First-principles data

crystal; space group; case; functional; remark; result; measured
SrCaRe2Bi4; P4mm; -; rSCAN; -; density of states N(E) averaged over approximately EF ± 0.2 eV 0.666 states/eV per atom; -
AlAuHgO4; R3m, #160; -; WC; -; density of states N(E) averaged over approximately EF ± 0.2 eV 0.312 states/eV per atom; -
SeTe3W2; P-6m2, #187; P3m1-type order, 0% pairs of dissimilar atoms; GLLB-SC; -; calculated energy band gap 0.44 eV; -
GaIn3Se4; -; nanosheet; DFT-PBEsol; doubtful; CBM depth below vacuum 4.40 eV; -
HfZrSi2O8; Amm2; -; DFT (LDA); -; electron effective mass 0.40 m0; -
MoSSe; P3m1, #156; -; PBE+D3(BJ); -; "lattice parameter along the a axis 3.210 Å; cell length c 24.78 Å; density ρ 6.215 g cm⁻³; mean NN distance 2.454 Å"; MoSSe (P3m1): a = 3.25 Å (film, 1 layer, 13 K, STM height profile)
Ba3O7Ti2; Fmm2, #42; biaxial ε∥ = +2%, (001) plane; DFT-PBE; -; calculated energy band gap 2.17 eV; -
AlAuCu; P3m1, #156; at p = 9 GPa; DFT-r2SCAN; -; V/N 14.1 Å3/atom; -
AlInO3; R32, #155; -; SevenNet-0 (machine-learned potential); -; V/N 10.9 Å3/atom; -
diphosphorus triselenide; -; nanosheet, uniaxial strain of +1% in the sheet plane, transverse to the shortest primitive vector; DFT-PBEsol; -; electron effective mass 0.88 m0; -
ZrSiS; P4/nmm; -; DFT-PBE; -; enthalpy of formation -1.22 eV per atom; -
NbTi2VSi4; Pmm2; -; DFT-PBEsol; -; "density ρ 5.142 g cm⁻³; mean NN distance 2.552 Å; lattice parameter along the a axis 3.484 Å; unit cell dimension b 7.513 Å; cell length c 4.342 Å; Nb-site bond length averaged over the 12 nearest neighbours 2.738 Å"; -
rock salt hafnium mononitride; Fm-3m, #225; -; rev-vdW-DF2; -; V/N 11.5 Å3/atom; volume 11.53 Å³/atom (diffraction)
C2Ca3Hf3Sn2; P-4m2, #115; -; DFT-PBEsol; -; enthalpy of formation -0.38 eV per atom; -
O8TiZr3; Amm2, #38; -; SCAN; doubtful: it includes the strain energy of another functional's geometry; enthalpy of formation -3.66 eV per atom; -
Y2CoAl8; P4/mmm; at 15 GPa; DFT-PBE; -; V/N 15.8 Å3/atom; -
AlHf4N3; P63/mmc, #194; biaxial ε∥ = +1.5%, (0001) plane; DFT-PBE; -; "lattice parameter along the a axis 3.244 Å; cell length c 24.55 Å; density ρ 11.62 g cm⁻³; mean NN distance 2.346 Å; shortest bond length from Al to its first coordination sphere 2.949 Å; longest Al–neighbour distance in the first coordination sphere 3.244 Å"; -
La2PtZnGe2; P-6m2; -; DFT-PBEsol; -; "density ρ 8.384 g cm⁻³; mean NN distance 2.714 Å; lattice parameter along the a axis 4.307 Å; cell length c 8.426 Å; Zn-site bond length averaged over the 3 nearest neighbours 2.487 Å"; -
MoS4Ti; P-6m2, #187; biaxially strained by -4.5% in the (0001) plane, cell otherwise fixed; GFN1-xTB (tight binding); doubtful: it relaxed to a cell whose proportions differ from the given one's by over 8%; "strain energy per atom 46.35 meV atom⁻¹; mean biaxial stress (tension positive) -10.43 GPa"; -
Al3Cu; C2/m, #12; +2.4% strain applied along the [100] axis; EAM (force field); -; wavenumber of the lowest-lying optical phonon at the Brillouin zone centre (negative if imaginary) 143.0 cm⁻¹; -
rock-salt MgSe; Fm-3m; -0.75% uniaxial strain along [110]; DFT-PBE; -; V/N 20.8 Å3/atom; -
Nb2ZrMoO8; Pmm2; -1.5% uniaxial strain along [010]; DFT-PBEsol; -; "density of states N(E) averaged over approximately EF ± 0.4 eV 0.830 states/eV per atom; strain energy per atom 2.224 meV atom⁻¹; uniaxial normal stress (compression negative) -4.289 GPa"; -
hafnium diselenide; P21/c, #14; biaxial ε∥ = -2%, (100) plane; DFT-PBE; -; "strain energy per atom 8.633 meV atom⁻¹; mean biaxial stress (tension positive) -2.950 GPa"; -
CaZn3O4; Amm2; -; SevenNet-l3i5 (machine-learned potential); -; enthalpy of formation -1.73 eV per atom; -
ZrNb2CN2; P3m1; -; DFT-PBEsol; -; "elastic stiffness c33 462.6 GPa; elastic stiffness c44 221.0 GPa; Voigt-Reuss-Hill Poisson ratio ν_VRH 0.263; polycrystalline longitudinal elastic wave velocity vl 8.183 km s⁻¹; transverse sound velocity vt of the polycrystalline aggregate 4.644 km s⁻¹; ΘD (elastic) 688.4 K"; -
Mo4NbTaW2; R-3m, #166; -; SCAN; -; density of states N(E) averaged over approximately EF ± 0.2 eV 0.447 states/eV per atom; -
cinnabar-type mercuric telluride; -; -; PET-OMat-S (machine-learned potential); -; "elastic stiffness c44 11.62 GPa; Voigt-Reuss-Hill Poisson ratio ν_VRH 0.210; polycrystalline longitudinal elastic wave velocity vl 1.674 km s⁻¹; transverse sound velocity vt of the polycrystalline aggregate 1.014 km s⁻¹; ΘD (elastic) 103.2 K"; "HgTe (F-43m): Poisson's ratio 0.344 (isotropic average of measured elastic constants), longitudinal speed of sound 2.76 km/s (298 K); HgTe (sphalerite, F-43m): Debye temperature 142 K (0 K)"
Re2S3Se; P3m1, #156; -; PBE+D3(BJ); -; V/N 17.4 Å3/atom; -
C6GeSi5; P3m1, #156; -; MACE-MPA-0 (machine-learned potential); -; enthalpy of formation -0.16 eV per atom; -
Co4RuSi10; Immm, #71; biaxial ε∥ = -0.75%, (001) plane; DFT-PBE; -; "lattice parameter along the a axis 3.778 Å; unit cell dimension b 5.460 Å; cell length c 19.20 Å; density ρ 5.179 g cm⁻³; mean NN distance 2.325 Å; shortest bond length from Co to its first coordination sphere 2.312 Å"; -
Co4Fe5Pd; P4/mmm, #123; biaxial ε∥ = -1%, (001) plane; EAM (force field); doubtful: it relaxed to a cell whose proportions differ from the given one's by over 8%; "strain energy per atom 0.690 meV atom⁻¹; mean biaxial stress (tension positive) -0.885 GPa"; -
hafnium monocarbide; Fm-3m, #225; with the lattice vectors of NbC; DFT-PBE; -; "Voigt-Reuss-Hill Poisson ratio ν_VRH 0.237; polycrystalline longitudinal elastic wave velocity vl 6.914 km s⁻¹; transverse sound velocity vt of the polycrystalline aggregate 4.061 km s⁻¹; ΘD (elastic) 597.9 K"; "unstrained HfC (Fm-3m): Poisson's ratio 0.18 (298 K); unstrained HfC (NaCl type, Fm-3m): Debye temperature 552 K (from elastic constants)"